First-principles data

Formula  Space group  System  Method  Remark  Result  observed
Mo8P5  Pm, no. 6  neutral missing Mo atom (v_Mo) (site 5 of 8), 26-atom cell, Mo-rich growth conditions  hybrid DFT (HSE06)  doubtful: it includes the strain energy of another functional's geometry  E_f 1.65 eV  -
Mo6PtAl  P-4m2, no. 115  neutral Mo antisite on the Pt site (Mo_Pt), supercell size: 32 atoms  optB88-vdW  -  density of states N(E) averaged over approximately EF ± 0.4 eV 0.726 states/eV per atom  -
BaAgSi  P213, no. 198  La at the Ba position (La_Ba), 1 in every 8 substituted  MS2  -  density of states N(E) averaged over approximately EF ± 0.4 eV 0.470 states/eV per atom  -
MoFeGa  P-62m, no. 189  Ti at the Mo position (Ti_Mo), 1 in every 9 substituted  DFT (r2SCAN)  -  unit-cell edge length a 6.986 Å; unit-cell edge length c 2.788 Å; avg. dopant–NN distance (13 neighbors) 2.715 Å; ΔV_atom/V_atom 0.226 %  -
Au4Ga3Sn3  P3m1, no. 156  neutral Au antisite on the Sn site (Au_Sn) (site 1 of 3), 40-atom host supercell, chemical potentials taken from the elemental phases  MACE-MPA-0 (machine-learned potential)  -  E_f 0.30 eV  -
Ca2PtPd3Ga4  C222  -  DFT-LDA  -  density of states N(E) averaged over approximately EF ± 0.4 eV 0.451 states/eV per atom  -
Cd4Zn4S7Se  P3m1  In substituting for Zn (site 3 of 4), 1 in 12  WC  doubtful: it includes the strain energy of another functional's geometry  substitution energy 1.23 eV  -
FePt3  P4/mmm, no. 123  -  DFT (PBEsol)  -  density of states N(E) averaged over approximately EF ± 0.4 eV 0.926 states/eV per atom; largest local magnetic moment (spin contribution) 3.302 μB  FePt3 (Pm-3m): ordered moment 3.3 μB (for Fe, in the phase with alternating ferromagnetic (110) sheets, on a bulk sample)
MgGa2  I4/mmm, no. 139  -  PBEsol+D3(BJ)  -  density of states N(E) averaged over approximately EF ± 0.2 eV 0.381 states/eV per atom; average Fermi velocity 11.54 10⁵ m/s  -
Ge2Si  C2221, no. 20  Bi at the Ge position (Bi_Ge) (site 2 of 3), 1 in every 32 substituted  MACE-MPA-0 (machine-learned potential)  -  substitution energy 0.51 eV  -
Ta4W (1 0 0)  I4/m, no. 87  slab thickness = 10.9 Å  hybrid DFT (HSE06)  -  density of states N(E) averaged over approximately EF ± 0.2 eV 0.765 states/eV per atom  -
Ca2W2N5  C2/m  (001) surface, 5.7 Å film  hybrid DFT (HSE06)  -  density of states N(E) averaged over approximately EF ± 0.2 eV 0.226 states/eV per atom  -
Pd2Si  Fm-3m  Al substituting for Si, 1 in 8  hybrid DFT (HSE06)  doubtful: it includes the strain energy of another functional's geometry  substitution energy -0.54 eV  -
Ga4PAs2Sb  Pm, no. 6  neutral missing Sb atom (v_Sb), supercell size: 32 atoms  hybrid DFT (HSE06)  doubtful  total magnetic moment per cell 0.500 μB; largest local magnetic moment (spin contribution) 0.110 μB  -
Sc6ZnIn  P4/mmm, no. 123  -  hybrid DFT (HSE06)  -  density of states N(E) averaged over approximately EF ± 0.4 eV 1.080 states/eV per atom  -
AgCu4Al3  Pmma, no. 51  Cd at the Ag position (Cd_Ag), 1 in every 4 substituted  r²SCAN+SOC  doubtful: it includes the strain energy of another functional's geometry  substitution energy 0.32 eV  -
CsNa4LiBi2  P3m1, no. 156  -  hybrid DFT (HSE06)  -  heat of formation -0.42 eV per atom  -
InGa3Al3N7  R3m, no. 160  neutral missing N atom (v_N) (site 4 of 7), 42-atom host supercell, chemical potentials taken from the elemental phases  r²SCAN+rVV10  -  E_f 5.46 eV  -
Ni3Cu4  R3m  -  DFT (r2SCAN)  -  heat of formation 0.03 eV per atom  -
L10 NiFe  P4/mmm, no. 123  -  PBEsol+DMFT  -  maximum PM-phase persistent d-shell moment 2.219 μB; maximum equal-time d-shell moment 2.578 μB  -
V2CoNiSi2  P-4m2, no. 115  neutral missing Co atom (Va_Co), supercell size: 24 atoms  optPBE-vdW  doubtful  total magnetic moment per cell 0.002 μB  -
stannite-type Cu2HgSnS4  -  Al at the Cu position (Al_Cu), 1 in every 8 substituted  PET-OMAD-S (machine-learned potential)  -  substitution energy -0.39 eV  -
Rb3AuSn4  Pmmn, no. 59  -  DSH  -  calculated maximum gap around the Fermi energy 1.214 eV; calculated energy separation between the highest filled and lowest empty states 1.214 eV  -
MoVS2Se2  Pm, no. 6  neutral missing Se atom (Va_Se) (site 1 of 4), supercell size: 24 atoms  DFT-LDA  -  density of states N(E) averaged over approximately EF ± 0.4 eV 0.260 states/eV per atom; total magnetic moment per cell 0.000 μB; largest local magnetic moment (spin contribution) 0.000 μB  -
Zr3Ru2Si4 (0 1 0)  C2/m, no. 12  slab thickness = 6.0 Å  hybrid DFT (HSE06)  -  density of states N(E) averaged over approximately EF ± 0.2 eV 0.495 states/eV per atom  -
BaScAu (1 0 0)  P4/nmm, no. 129  slab thickness = 12.0 Å  HSE03+SOC  -  calculated energy gap 0.00 eV  -
Sc2Pt4AlGe (0 1 0)  Amm2, no. 38  slab thickness = 7.0 Å  r²SCAN+SOC  doubtful: it includes the strain energy of another functional's geometry  surface energy 1.72 J m-2  -
PbCdBr2I2  C2/m  sheet, 3 layers  HSE06+D3(BJ)  -  CBM depth below vacuum 3.51 eV  -
A15 Mo3Pt  Pm-3n  Au substituting for Pt, 1 in 8  MACE-MPA-0 (machine-learned potential)  -  substitution energy 1.21 eV  -
WMo3Se4Te4  -  2D sheet  DFT-LDA  doubtful  CBM depth below vacuum 4.41 eV  -
BiSb3Te6  Imm2, no. 44  -  DFT (PBEsol)  -  density of states N(E) averaged over approximately EF ± 0.2 eV 0.662 states/eV per atom  -
TaSeTe  P3m1, no. 156  2D sheet, 2-layer slab  r²SCAN+SOC  -  density of states N(E) averaged over approximately EF ± 0.2 eV 0.643 states/eV per atom  -